Calculated properties

- gamma-lithium metaaluminate, Zn substitutional on Li (ZnLi), doped with 12.5% zinc: DFT (PBE) calculated widest gap near the Fermi level 3.715 eV, calculated gap between filled and empty levels 0.000 eV
- 2H-SiC (P63mc), neutral Si-on-C antisite, 36-atom cell: DFT (PBE) calculated widest gap near the Fermi level 1.639 eV, calculated gap between filled and empty levels 1.639 eV [measured: undoped SiC (2H, P63mc): band gap 3.2 eV]
- Al2Se3 (R3), P substituting for Se (site 2 of 4), 1 in 24: RPBE calculated widest gap near the Fermi level 1.347 eV, calculated gap between filled and empty levels 0.000 eV [measured: undoped Al2Se3 (wurtzite, P63mc): band gap 3.1 eV (298 K)]
- NaLiTaNbO6 (No. 146), Pb substitutional on Na (PbNa), 1 in every 4 substituted: DFT (PBEsol) calculated widest gap near the Fermi level 2.377 eV, calculated gap between filled and empty levels 0.000 eV
- defect chalcopyrite zinc indium selenide, neutral Zn vacancy defect (VZn), -1% biaxial strain in the (001) plane, 35-atom supercell: DFT (PBE) calculated widest gap near the Fermi level 0.993 eV, calculated gap between filled and empty levels 0.000 eV [measured: undoped ZnIn2Se4 (defect chalcopyrite, I-4): band gap 1.82 eV (298 K)]
- beta-gallium(II) sulfide (No. 194), Pb substitutional on Ga (PbGa), +1% (0001) epitaxial strain, dopant fraction 1/16: PBE+D3(BJ) (remark: doubtful) calculated widest gap near the Fermi level 0.483 eV [measured: undoped GaS (beta polytype, hexagonal, P63/mmc): band gap 2.53 eV (300 K, photomodulated reflectance)]
- In2PO5 (P-1): HSEsol calculated widest gap near the Fermi level 2.944 eV, calculated gap between filled and empty levels 2.944 eV
- Mg2GeSiN4 (No. 7), neutral Ge antisite on the Si site (GeSi), 32-atom simulation cell: DFT (PBE) calculated widest gap near the Fermi level 3.225 eV, calculated gap between filled and empty levels 3.225 eV
- W2Mo3S3Se7 (No. 8), Cl substitutional on S (ClS) (site 3 of 3), 1 in every 6 substituted: r2SCAN+D3(BJ)-ATM (remark: doubtful: the moment doesn't fit the electron count, so bands are partly filled on this k-mesh) calculated widest gap near the Fermi level 0.658 eV, calculated gap between filled and empty levels 0.000 eV
- M'-yttrium tantalate (No. 13): HSE06@PBE calculated widest gap near the Fermi level 5.940 eV, calculated gap between filled and empty levels 5.940 eV [measured: optical gap 5.1 eV (at an unstated temperature, from absorption and luminescence, on a powder)]
- Sn2Ge3Si3 (No. 1), neutral Ge antisite on the Sn site (GeSn) (next to 2 Ge, 1 Si and 1 Sn), 32-atom simulation cell: HSE06@PBE calculated widest gap near the Fermi level 0.737 eV, calculated gap between filled and empty levels 0.737 eV
- Y2Sc2Si2O9F (P1), middle pair: HSE03 calculated widest gap near the Fermi level 4.966 eV, calculated gap between filled and empty levels 0.508 eV, net spin moment of the cell 2 μB, largest spin moment on one atom 0.365 μB
- Ge3SSeTe (No. 156), neutral Se vacancy defect (VSe), 24-atom simulation cell: DFT (PBE) calculated widest gap near the Fermi level 0.338 eV, calculated gap between filled and empty levels 0.338 eV
- MgZnO2 (No. 6): PBE+D3 calculated widest gap near the Fermi level 1.821 eV, calculated gap between filled and empty levels 1.821 eV [measured: Mg0.5Zn0.5O (alloy): band gap 4.5 eV (film)]
- Pb4S2SeTe (No. 2), neutral S antisite on the Se site (SSe), 32-atom simulation cell: DFT (PBEsol) calculated widest gap near the Fermi level 0.284 eV, calculated gap between filled and empty levels 0.284 eV
- CdHgBe3Se5 (Imm2): r2SCAN0 calculated widest gap near the Fermi level 3.096 eV, calculated gap between filled and empty levels 3.096 eV